DFT results

| Compound | Symmetry | Case | Theory | Result |
|---|---|---|---|---|
| Fe3Co2B3 | I-42m | (310)-oriented surface | r²SCAN | γ_surf 2.60 J m⁻² |
| BiSc2SbO6 | R3 | - | G0W0 from r²SCAN (with r²SCAN's spin-orbit coupling added) | computed minimum direct band gap (G0W0+SOC) 4.78 eV; computed difference between the direct and fundamental band gaps (G0W0+SOC) 0.10 eV |
| Mg6Zr2C | R-3m | (0001)-oriented surface | r²SCAN | γ_surf 0.67 J m⁻² |
| ordered In0.125Ga0.625Al0.25N | I-4m2 | - | the study of doping limits (r²SCAN+rVV10, against HSE06's band edges) | VBM-referenced Fermi energy at the hole-doping limit 0.11 eV; upper limit of the Fermi level under n-type doping, measured down from the CBM -1.03 eV |
| ScZr3C3Br2 | P2/c | - | r²SCAN | shear modulus 34 GPa; Young's modulus of elasticity 84 GPa |
| Ba2PbWO6 | C2/m | (11-2)-oriented surface | r²SCAN | γ_surf 0.43 J m⁻² |
| BaCaAl4Si4O16 | P-3 | - | r²SCAN+rVV10 | magnetic moment 0.00 μ_B/atom |
| TaO(AsO4) | Pca21 | - | an optimally tuned hybrid (PBE-based) | SR exact-exchange weight from optimal tuning 30.5 %; Wannier spread Ω of the orbital used for tuning 1.69 Å² |
| BOYS | R-3 | - | HSE06 | computed bandgap 6.26 eV |
| BeAl2GeN4 | Pc | - | r²SCAN | magnetic moment 0.00 μ_B/atom |
| LiCaMgSiN3 | C2/m | - | an estimate of Ce³⁺'s light (PBEsol ΔSCF and a learned potential's force constants, scaled to measurement) | estimated E_em (Ce³⁺, 5d→4f) 2.13 eV |
| LaZnAsO | P63mc | - | r²SCAN | theoretical density 6.24 g/cm³; energy relative to competing phases 73 meV/atom; energy of cohesion 4.78 eV per atom |